First-principles data

PET-OMAD-S (machine-learned potential) gives the (100) surface of RuO2 (P42/mnm) (8.9 Å film) a surface energy of 1.71 J/m2.
r2SCAN gives orthorhombic Y3AgPd2Si2Ge (Amm2, No. 38) a density of states within about 0.4 eV of the Fermi level of 0.477 states/eV per atom and an energy of mixing from Y3Ag3Si2Ge and Y3Pd3Si2Ge in the P-62m structure of 6.220 meV/atom.
r2SCAN predicts that θ-alumina (100) (C2/m, No. 12) (d_slab = 11.5 Å) has a surface energy of 0.80 J/m2. As measured, Al2O3 (phase not stated) has a mean surface energy of 0.905 J/m² (polycrystal).
LDA predicts that the (001) surface of Ti2Al (Pnma) (12.6 Å film) has a work function of 3.51 eV.
r2SCAN+D3(BJ) gives monoclinic VSnSSe3 (Pm, No. 6) a mean spacing of the layers of 5.923 Å.
r2SCAN predicts that neutral V_As (site 1 of 2) in monoclinic Ga6AlP5As2 (Cm, No. 8) (pure-element reservoirs, 42-atom supercell) has a formation energy of 3.77 eV.
PBEsol predicts that tetragonal CaMnRuGe2 (100) (I-4m2, No. 119) (d_slab = 4.0 Å) has a work function of 3.83 eV.
r2SCAN gives tetragonal EuGa4 (I4/mmm, No. 139) a net magnetic moment of 1.38 μB/atom. Experimentally, it has a saturation moment per atom of 1.38 μB (single crystal, in a saturating field, saturation magnetization).
BEEF-vdW predicts that Cl substituting for Si in C40 CrSi2 (P6222) (1 in 18) has a substitution energy of 4.45 eV.
r2SCAN predicts that tetragonal BaSr2Ca3 (110) (P4/mmm, No. 123) (d_slab = 9.7 Å) (remark: doubtful: the cells may differ in a second way, such as a distortion that only some of them made, so their differences needn't come from the stated change) has a surface energy of 0.41 J/m2.
vdW-DF3-opt1 gives Ga_Ge (site 4 of 4) in tetragonal Sn5Ge7 (P-4m2, No. 115) (1/14 substitution) a density of states within about 0.4 eV of the Fermi level of 0.163 states/eV per atom.
HSE06 gives a neutral Zr-on-Al antisite (next to 5 Al, 8 Cu and 1 Zr) in ZrCu7Al5 (Cm) (26-atom cell) a density of states within about 0.4 eV of the Fermi level of 0.260 states/eV per atom.
TPSS gives the (010) surface of MgCdS2 (Pna21) (4.1 Å film) an ionization energy of 6.39 eV.
PBEsol gives cubic perovskite lead metagermanate a bulk modulus of 180 GPa. In experiments on it, the bulk modulus is 196 GPa (powder, Birch-Murnaghan fit to diamond-anvil-cell P-V data).
PBEsol predicts that Co_Mn in tetragonal Sc2MnRh5B2 (P4/mbm, No. 127) (1/4 substitution) (remark: not the ground state) has a substitution energy of 0.69 eV.
r2SCAN+D3(BJ)-ATM gives the (110) surface of NbMo3 (Fm-3m) (8.9 Å film) a surface energy of 3.18 J/m2.
HSE06 predicts that S substituting for N (site 5 of 6) in Sc2GaAl3N6 (P3m1) (1 in 24) has a calculated widest gap near the Fermi level of 2.103 eV and a calculated gap between filled and empty levels of 0.000 eV.
r2SCAN predicts that the (101) surface of Ca3Ga2O6 (I4/mmm) (3.7 Å film) has an electron affinity of 3.11 eV.
PBEsol+DMFT gives hexagonal iron (11-20) (P6/mmm, No. 191) (d_slab = 7.6 Å) a largest lasting moment of a d shell in the paramagnet of 1.503 μB, a largest instantaneous moment of a d shell of 2.277 μB and a mass enhancement of the quasiparticles of 2.768.
HSE06 predicts that Ti substituting for Si in NiSi2 (Fm-3m) (1 in 16) has a density of states within about 0.4 eV of the Fermi level of 0.230 states/eV per atom.
r2SCAN+SOC predicts that neutral N_i in trigonal ordered Ba0.25Ca0.75Pd2 (P3m1, No. 156) (36-atom supercell) has a density of states within about 0.4 eV of the Fermi level of 0.392 states/eV per atom.
r2SCAN gives trigonal V2Mo3Cr4 (10-10) (P-3m1, No. 164) (d_slab = 14.5 Å) a mean distance to the nearest neighbour of 2.467 Å, a distance between the film's outermost nuclei of 13.21 Å and a shortest distance between two atoms of 2.248 Å.
r2SCAN gives neutral V_S (site 5 of 7) in triclinic ordered Mg0.125Zn0.875S0.875Te0.125 (P1, No. 1) (pure-element reservoirs, 32-atom supercell) a formation energy of 3.76 eV.
PBEsol+DMFT predicts that cubic ordered Ta0.75Nb0.25Co2Al (Pm-3m, No. 221) has a largest lasting moment of a d shell in the paramagnet of 0.490 μB, a largest instantaneous moment of a d shell of 1.704 μB and a mass enhancement of the quasiparticles of 1.890.